Calculated properties

[LDA (VWN)] Fe5Pt2Ni4Ag (Pmm2, no. 25): calculated band gap = 0.00 eV
[MACE-MPA-0 (machine-learned potential)] Pb3Ge3Si4 (Imm2, no. 44) (remark: doubtful: it relaxed to a cell whose proportions differ from the given one's by over 8%): average volume per atom = 27.0 Å^3/atom
[DFT-PBE] Cs2SnPbCl3Br3 (Pm, no. 6), at p = 4.5 GPa: unit-cell edge length a = 7.713 Å, b-axis lattice constant = 5.787 Å, lattice parameter c = 7.183 Å, density = 4.861 g cm⁻³, mean nearest-neighbour distance = 2.905 Å, ΔV/V = -16.78 %
[TPSS] rock-salt lead(II) sulfide: calculated band gap = 0.45 eV [measured: band gap = 0.4 eV (bulk)]
[DFT-PBE] ordered Cd0.2Hg0.8S (R3m, no. 160): enthalpy of formation = -0.27 eV atom⁻¹
[GW (G₀W₀@PBEsol)] BaK2S2 (P-3m1, no. 164): calculated E_g (direct) = 4.350 eV
[DFT-PBEsol] TiMoN2 (P-6m2), on the lattice of ZrMoN2 (remark: without LO-TO splitting): highest phonon wavenumber at q = 0 (without LO–TO splitting) = 488 cm⁻¹
[SevenNet-l3i5 (machine-learned potential)] fcc nickel: shear modulus (VRH average) = 85.90 GPa, VRH-averaged elastic modulus E = 227.6 GPa, elastic constant C11 = 282.9 GPa, elastic constant C12 = 183.3 GPa, elastic constant C44 = 123.8 GPa, ν_VRH = 0.325 [measured: shear modulus = 80 GPa, Young's modulus = 207 GPa, C11 = 246.5 GPa (fcc), C12 = 152 GPa (fcc, single crystal), C44 = 124 GPa (298 K), Poisson's ratio = 0.3 (fcc)]
[PET-OMAD-S (machine-learned potential)] ZrSn3S8 (R-3m, no. 166): compression modulus = 41 GPa
[revTPSS] Fe3PtSeTe3 (P3m1, no. 156): spin polarization near E_F = -24.27 %, maximum local spin moment = 1.878 μ_B
[BLYP] tetragonal lanthanum oxyfluoride: average volume per atom = 16.9 Å^3/atom [measured: volume = 16.32 Å³/atom (diffraction)]
[DFT-PBE] HgO (P3121): compression modulus = 18 GPa [measured: HgO (Pnma): bulk modulus = 44 GPa]
[MACE-MPA-0+D3(BJ) (machine-learned potential)] BiSb3Se4Te2 (Pm), -1.5% biaxial strain in the (001) plane: average volume per atom = 28.2 Å^3/atom
[DFT-PBEsol] Cd3SSe2 (I4/mmm): enthalpy of formation = -0.48 eV atom⁻¹
[rSCAN] platinum digermanide (P6/mmm, no. 191): electronic density of states near the Fermi level (within about 0.2 eV) = 0.671 states/eV per atom, mean carrier speed at the Fermi energy = 6.278 10⁵ m/s
[DFT-PBE] Mn3SO6 (R3, no. 146) (remark: doubtful: it includes the strain energy of another functional's geometry): enthalpy of formation = -1.15 eV atom⁻¹